DFT results

| Compound | Symmetry | Case | experiment | Functional | Computed energy gap [eV] |
|---|---|---|---|---|---|
| Li8SnPbO8 | Amm2, orthorhombic | at the lattice parameters of Li8SnGeO8 | - | DD-RSH-CAM | 5.40 |
| L12 VRh3 | - | +2.4% isotropic strain within the (111) plane | - | HSE06 | 0.00 |
| BaEuIrZn6 | P3m1 | - | - | HSE06 | 0.00 |
| beta-InSe | - | at a pressure of 1 GPa | InSe (P63/mmc) at ambient pressure: band gap 1.28 eV | B1WC | 1.22 |
| Hf2TiGeO8 | Cmmm, orthorhombic | - | - | evGW0@PBEsol | 4.01 |
| In2MnZr2S6 | C2/m, monoclinic | - | - | PBEsol+DMFT | 0.41 |
| Sn2PtS6 | C2/m, monoclinic | - | - | HSE06+D3 | 2.31 |
| Zr2Hf4TaMoGe4 | I4mm, tetragonal | - | - | optB88-vdW | 0.00 |
| MnNi2 | C2/m | - | - | PBEsol | 0.00 |
| high-temperature V3O5 | C2/c, monoclinic | - | V3O5 (semiconducting low-temperature phase, P2/c): optical gap 0.62 eV (single crystal, 296 K, direct-transition plot, approximate, reflectance) | r2SCAN | 0.00 |
| Sr2LiAgIn4Pb2 | Amm2, orthorhombic | - | - | PBEsol | 0.00 |
| Al2Pt3Cu2 | R3m, rhombohedral | - | - | PBEsol | 0.00 |